HSE06 run on Zr₂TiCu₂In₃ in Amm2 finished: formation energy per atom = -0.3 eV atom⁻¹
PBEsol run on SrMgCu in P4/nmm finished: formation energy per atom = 0.0 eV atom⁻¹
PBEsol run on YCu₂P₂ in P-3m1 finished: formation energy per atom = -0.8 eV atom⁻¹
r2SCAN+D4 run on AgBSSe in I2₁2₁2₁ finished: formation energy per atom = -0.3 eV atom⁻¹
r²SCAN run on NbV3Fe4Sb4 in P-43m finished: formation energy per atom = -0.1 eV atom⁻¹
LDA run on MoSSe in Cm finished: formation energy per atom = -0.9 eV atom⁻¹
LDA run on B82-Zr₂Al in P6₃/mmc finished: formation energy per atom = -0.4 eV atom⁻¹
HSE06 run on Ta2NbSiC4 in P3m1 finished: formation energy per atom = 0.0 eV atom⁻¹
HSE06 run on CsRb₂PF₆ in R3 finished: formation energy per atom = -2.5 eV atom⁻¹
rev-vdW-DF2 run on NbNi₃ in Pm-3n finished: formation energy per atom = -0.3 eV atom⁻¹ [expt.: NbNi3 (Pmmn): formation enthalpy -127.2 kJ/mol (powder, calorimetry)]
PBEsol run on NaLi₃Te₂ in P-4m2 finished: formation energy per atom = -1.0 eV atom⁻¹
PBEsol run on Ga₃AsS₂ in Immm finished: formation energy per atom = -0.4 eV atom⁻¹
MACE-MPA-0 (machine-learned potential) run on SrCa₄Bi₂O₂ in Pmm2 finished: formation energy per atom = -1.8 eV atom⁻¹
LDA run on BaPb2O3 in Immm finished: formation energy per atom = -1.7 eV atom⁻¹
rSCAN run on GaAg3 in Pm-3m finished: formation energy per atom = 0.0 eV atom⁻¹
LDA run on MgRuAs in P-62m finished: formation energy per atom = -0.4 eV atom⁻¹
vdW-DF run on PbWF₆ in R-3 finished: formation energy per atom = -2.5 eV atom⁻¹
RPA@r2SCAN run on GaAl₃N₂P₂ in P3m1 finished: formation energy per atom = -0.7 eV atom⁻¹
RPA@r2SCAN run on CaP in P-6m2 finished: formation energy per atom = -1.2 eV atom⁻¹
AM05 run on CaSn₂Se₃ in Immm (remark: doubtful: it includes the strain energy of another functional's geometry) finished: formation energy per atom = -0.9 eV atom⁻¹
HSE06 run on CdZr in P4/nmm (remark: doubtful: it includes the strain energy of another functional's geometry) finished: formation energy per atom = -0.1 eV atom⁻¹
PBEsol+D3(BJ) run on KLaPbF6 in P3 (remark: doubtful) finished: formation energy per atom = -3.5 eV atom⁻¹
LDA run on TlAu₂Sb in R-3m (remark: doubtful: it includes the strain energy of another functional's geometry) finished: formation energy per atom = 0.0 eV atom⁻¹
PBEsol run on Y₃Au₂Ga in P4/mmm finished: formation energy per atom = -0.8 eV atom⁻¹
MACE-MPA-0 (machine-learned potential) run on NaPtPS₄ in I4/mcm finished: formation energy per atom = -0.5 eV atom⁻¹
RPA@r2SCAN run on TiAgZn in P-6m2 finished: formation energy per atom = 0.0 eV atom⁻¹
r²SCAN run on HfMoB₂ in Amm2 finished: formation energy per atom = -0.8 eV atom⁻¹
PET-MAD-S 1.6+D3(BJ) (machine-learned potential) run on Sc₄In₂YN₇ in R3m finished: formation energy per atom = -1.6 eV atom⁻¹
RPA@r2SCAN run on CdSnS₂ in P4/mmm finished: formation energy per atom = -0.6 eV atom⁻¹
PBEsol+D3 run on HgAlSbTe in R3m (remark: doubtful: it includes the strain energy of another functional's geometry) finished: formation energy per atom = -0.1 eV atom⁻¹
SevenNet-0 (machine-learned potential) run on SrRhGe₂Si in I4mm finished: formation energy per atom = -0.6 eV atom⁻¹
r²SCAN run on BaAuAs in P-6m2 finished: formation energy per atom = -1.1 eV atom⁻¹